DFT results

HSE06 gives AuLaSe2 (No. 58) a formation energy per atom of -1.45 eV/atom.

r2SCAN gives ZrPSe (Immm) a formation energy per atom of -1.31 eV/atom.

PBEsol predicts that Zn2Be3SeTe4 (No. 160) (under uniaxial strain of -1.5% in the [11-20] direction) (remark: without LO-TO splitting) has an ω_max(Γ) of 523 cm⁻¹.

PBEsol gives RhSrRbF6 (No. 149) a lowest ω_opt(Γ) (< 0 if imaginary) of -53.08 cm⁻¹, a ⟨ε_∞⟩ of 2.457, a long-wavelength refractive index n_∞ averaged over polarisation directions of 1.567 and a linear birefringence (e-ray index minus o-ray index) of -0.023.

PET-OMat-S (machine-learned potential) gives C9Si (R3m) a bulk modulus B of 344 GPa.

HSE06 predicts that Rb3CsI8 (No. 8) has a calculated smallest direct gap of 1.756 eV.

r2SCANh+SOC gives SnZnO3 (No. 12) a calculated smallest direct gap of 3.083 eV. Measurements on SnZnO3 (R-3) find an optical gap of 3.7 eV (at an unstated temperature, by optical absorption).

HSE12s predicts that CoAg2Cu (P4/mmm) (remark: doubtful) has a volume of 15.6 A^3/atom.

PBEsol gives Zn3MgO4 (No. 215) a G_H of 40.30 GPa, an isotropic Young's modulus in the Voigt–Reuss–Hill (VRH) scheme of 110.2 GPa, a largest normal-mode wavenumber at the simulation cell's Brillouin-zone center of 532.4 cm⁻¹, a mixing energy relative to ZnO and MgO in the F-43m structure of -9.720 meV per atom, a Poisson's ratio (Voigt–Reuss–Hill average) of 0.367 and a longitudinal sound speed in the polycrystalline material of 6.213 km s⁻¹.

rVV10 gives NOClF4 (I4cm) (at 4.5 GPa) (remark: without LO-TO splitting) an ω_max(Γ) of 2157 cm⁻¹.

MS-PBEl gives AgLiO (No. 216) a mixing energy relative to Li2O and Ag2O in the Fm-3m structure of 193.2 meV per atom.

evGW@r2SCAN predicts that Pb2Li2S3 (No. 12) has a calculated E_g of 1.67 eV.

PET-OMat-S (machine-learned potential) gives Al2GaScN4 (No. 156) (1.5 GPa) a volume of 11.8 A^3/atom.

PET-OMAD-S (machine-learned potential) gives Al2CuSbSe2 (No. 119) a G_H of 24.24 GPa, an isotropic Young's modulus in the Voigt–Reuss–Hill (VRH) scheme of 64.40 GPa, a single-crystal elastic constant C11 of 106.2 GPa, a single-crystal elastic constant C12 of 32.94 GPa, a single-crystal elastic constant C13 of 52.92 GPa and a single-crystal elastic constant C33 of 74.97 GPa.

PBEsol gives ZnBaTe2O7 (No. 40) a volume of 14.1 A^3/atom. Experiment gives it a volume of 14.12 Å³/atom (296 K, diffraction).

HSE06 gives Pb3ZnSeTe3 (Cm) a volume of 33.3 A^3/atom.